Compound, Symmetry, Case, measured, Functional, Result
orthorhombic P2O3F4 (pyrophosphoryl fluoride), "Pcca, orthorhombic", (201) surface plane, -, r2SCAN+rVV10, surface energy 0.17 J m-2
orthorhombic NbBa2O3N, "Cmcm, orthorhombic", -, -, DFT-r2SCAN, B0 113 GPa
orthorhombic CuY2S, "Cmcm, orthorhombic", -, -, DFT-r2SCAN, formation energy per atom -1.28 eV per atom
Sc2TiO5, Cmc21, -, -, DFT-r2SCAN, volume 12.5 A^3/atom
ferberite (FeWO4), P2/c, -, "ordered moment 4.75 μB (for Fe, at 30 K, by neutron diffraction, on a powder)", r2SCAN+U+rVV10, maximum on-site magnetic moment 3.44 Bohr magnetons; magnetisation μ0M 0.00 T; energy of the lowest non-ferromagnetic order relative to the ferromagnetic state -6 meV per magnetic atom
C14 Al2Hf, "P63/mmc, hexagonal", -, -, the RPA on formation and cohesion (on r2SCAN's orbitals), RPA atomization energy per atom 4.70 eV per atom; RPA formation energy -0.43 eV per atom
hexagonal Nb2ZrBa3O9, "P63/mmc, hexagonal", -, -, DFT-r2SCAN, net magnetization 0.00 μB/atom
trigonal VMg2O3, "P-3m1, trigonal", -, -, r2SCAN+U, B0 172 GPa